Simulation summary

Calculations on GaLiNa2I4 in P2/m with HSE06 hybrid DFT yield a calculated energy band gap of 3.5 eV.
With HSE06 hybrid DFT, we obtain for PdLuAs in P-62m a calculated energy band gap of 0.0 eV.
With HSE06 hybrid DFT, we obtain for NbO2F in Ima2 a calculated energy band gap of 3.7 eV. When NbO2F (alloy, Pm-3m) is measured, the band gap is 3.1 eV (diffuse reflectance).
Calculations on BiAgMg in F-43m with HSE06 hybrid DFT yield a calculated energy band gap of 0.0 eV.
With HSE06 hybrid DFT, we obtain for C11H13Cl2N3OPt in P-1 a calculated energy band gap of 3.4 eV.
With HSE06 hybrid DFT, we obtain for Na2MgGaF7 in Imma a calculated energy band gap of 8.3 eV.
Calculations on BaRb2P2O7 in R32 with HSE06 hybrid DFT yield a calculated energy band gap of 6.0 eV.
With r2SCAN meta-GGA, we obtain for Au2Pd3Cr in Cmmm a calculated energy band gap of 0.0 eV.
With r2SCAN+rVV10, we obtain for Ba2GdAlSe5 in P-1 a calculated energy band gap of 2.1 eV.
With HSE06 hybrid DFT, we obtain for NpCd2MgO6 in P21/c a calculated energy band gap of 3.6 eV.
Calculations on LaPO4 in I41/a with r2SCAN meta-GGA yield a calculated energy band gap of 5.0 eV. In the lab, LaPO4 (P21/c) shows an optical gap of 8.0 eV (host exciton creation energy near 10 K).
Calculations on platinum ditelluride (PtTe2) in Cmcm with r2SCAN+rVV10 yield a calculated energy band gap of 0.0 eV. When PtTe2 (1T monolayer, P-3m1) is measured, the band gap is 0.51 eV (monolayer, film, scanning tunneling spectroscopy).
Calculations on AlAgTi in Imma with r2SCAN meta-GGA yield a calculated energy band gap of 0.0 eV.
Calculations on Fe2ThSiC in Cmcm with HSE06 hybrid DFT yield a calculated energy band gap of 0.0 eV.
With HSE06 hybrid DFT, we obtain for SnMnZnO4 in Imma a calculated energy band gap of 1.1 eV.
Calculations on OsIn2Ba3O9 in Immm with r2SCAN meta-GGA yield a calculated energy band gap of 0.0 eV.
Calculations on Yb2LiF7 in Cmm2 with HSE06 hybrid DFT yield a calculated energy band gap of 6.6 eV.
Calculations on CuBaF4 in Cmc21 with HSE06 hybrid DFT yield a calculated energy band gap of 4.4 eV.
Calculations on HfBaTe3 in Pnma with HSE06 hybrid DFT yield a calculated energy band gap of 0.3 eV.
With r2SCAN meta-GGA, we obtain for Sn2MgY6S14 in P3 a calculated energy band gap of 2.3 eV.
With HSE06 hybrid DFT, we obtain for CaCs2Cl4 in I4/mmm a calculated energy band gap of 6.5 eV.
With GW (G0W0@r2SCAN), we obtain for barium azide (Ba(N3)2) in P21/m a calculated energy band gap of 6.9 eV.
Calculations on Rb2SeCl4 in I4/mmm with HSE06 hybrid DFT yield a calculated energy band gap of 3.4 eV.
With HSE06 hybrid DFT, we obtain for monoclinic cesium bisulfate a calculated energy band gap of 7.4 eV.